Simulation summary

- ScCu₂InO₄ (No. 164): PBEsol (remark: doubtful) static permittivity 11
- La₂YSc₃O₉ (No. 123): r2SCAN theoretical smallest direct gap 3.119 eV
- NaBiO₂ (No. 166): PBEsol theoretical smallest direct gap 1.491 eV
- alpha-TiO, -1% biaxial strain in the (001) plane: r2SCAN (remark: doubtful) density of states within about 0.2 eV of the Fermi level 0.240 states/eV per atom
- Cu₂FeSnS₄ (No. 42): WC largest spin moment on one atom 3.190 μB
- MgZnO₂ (No. 156), +1% biaxial strain in the (0001) plane: HSE06@PBE theoretical smallest direct gap 3.695 eV [measured: MgZnO2 (alloy, P63mc): band gap 4.5 eV (film)]
- 4H-Ge (P63/mmc), +0.75% biaxial strain in the (0001) plane: PBE lattice constant a 4.106 Å, lattice constant c 13.30 Å, density 4.970 g/cm³, mean distance to the nearest neighbour 2.500 Å, shortest distance from Ge to its first shell of neighbours 2.492 Å, longest distance from Ge to its first shell of neighbours 2.518 Å [measured: unstrained Ge (4-layer polytype, P63/mmc): a = 3.99, c = 13.107 Å (powder X-ray diffraction refinement); unstrained Ge (phase not stated): density 5.33 g/cm³ (77 K)]
- rock salt NaH: PBE mean electronic relative permittivity 3.116, long-wavelength refractive index (mean over directions) 1.765, birefringence (extraordinary less ordinary index) 0.000 [measured: refractive index 1.47 (at 589 nm, 298 K)]
- half-Heusler TaFeSb: LDA elastic constant C44 82.29 GPa, Poisson's ratio (Hill average) 0.291, longitudinal speed of sound in a polycrystal 5.308 km/s, transverse speed of sound in a polycrystal 2.883 km/s, elastic Debye temperature 374.6 K
- PdNi3 (Cmmm), +1% uniaxial strain along [001], other dimensions held: PW91 net moment 0.6 μB per atom [measured: unstrained Ni0.75Pd0.25 (alloy, Fm-3m): saturation moment per atom 0.59 μB]
- InGa₄As₂Sb₃ (No. 119), +1.6% biaxial strain in the (001) plane: PBEsol lattice constant a 4.333 Å, lattice constant c 29.52 Å, density 5.446 g/cm³, mean distance to the nearest neighbour 2.590 Å, shortest distance from Ga to its first shell of neighbours 2.534 Å, longest distance from Ga to its first shell of neighbours 2.642 Å
- BiCrO2F2 (C2/c): PBE+U energy of formation -2.4 eV per atom
- HfTiO₄ (No. 119), at 12 GPa: PET-OMAD-S (machine-learned potential) volume 12 Å³ per atom
- TiPtSe₂Te₂ (No. 164), at 1 GPa: HSE06 largest spin moment on one atom 0.219 μB
- Mg₃ZnSi₂O₈ (No. 166), +2.4% biaxial strain in the (0001) plane: rigid-ion Morse (force field) volume 10 Å³ per atom
- vacancy-ordered double perovskite Cs₂SnI₆, +2% uniaxial strain along [001]: r2SCAN (remark: without LO-TO splitting) top optical phonon 159 cm⁻¹
- Co6PtNi (P4/mmm): SevenNet-0 (machine-learned potential) shear modulus (Hill average) 63.24 GPa, Young's modulus (Hill average) 171.8 GPa, elastic constant C11 259.6 GPa, elastic constant C12 189.9 GPa, elastic constant C13 170.2 GPa, elastic constant C33 239.3 GPa
- Zr₂NiZnGe₂ (No. 71): PBEsol theoretical band gap 0.0 eV
- SC16 AlAs: r2SCAN volume 21 Å³ per atom [measured: AlAs (F-43m): volume 22.67 Å³/atom (diffraction)]
- LiGaO₂ (No. 123): LDA mean electron mass 0.21 electron masses
- Sn3S2Se (P-3m1), +5.4% shear strain between [0001] and [1-100]: PBE energy relative to the unstrained cell 10.93 meV/atom, shear stress 2.537 GPa
- β-HgS (No. 216): WC volume 26 Å³ per atom [measured: volume 25.05 Å³/atom (diffraction)]
- TiNiAl2 (Fm-3m): PBE elastic constant C12 118.0 GPa, elastic constant C44 34.69 GPa, largest spin moment on one atom 0.651 μB, Poisson's ratio (Hill average) 0.444
- Y₃Sc₂GaN₆ (No. 8): SevenNet-0 (machine-learned potential) volume 13 Å³ per atom
- spinel MnO₂, -1.5% biaxial strain in the (001) plane: CHGNet 0.3.0+D3(BJ) (machine-learned potential) energy relative to the unstrained cell 1.703 meV/atom, mean in-plane stress, positive in tension -1.583 GPa
- Ag₂CuIn (No. 156), +1.5% biaxial strain in the (0001) plane: PBEsol strain normal to the (0001) plane -1.440 %
- wurtzite AlSb, +0.5% biaxial strain in the (11-20) plane: HSE06@PBE theoretical band gap 1.6 eV [measured: unstrained AlSb (phase not stated): band gap 1.6 eV (indirect, conduction minimum near X)]
- SnGeO₄ (No. 65): PBEsol theoretical band gap 1.0 eV
- Sn₂Si₃ (No. 8), +2% biaxial strain in the (001) plane: r2SCAN energy relative to the unstrained cell 8.303 meV/atom, mean in-plane stress, positive in tension 2.576 GPa
- CdMg3S2Se2 (Cmm2), -0.75% biaxial strain in the (001) plane: PBEsol theoretical smallest direct gap 2.090 eV
- Mo2S3Se, sheet: PBE (remark: doubtful) electron affinity 4.4 eV
- InGaSb₂ (No. 156), +2% biaxial strain in the (0001) plane, other dimensions held: PBEsol lowest optical phonon at the zone centre (negative if imaginary) 33.40 cm⁻¹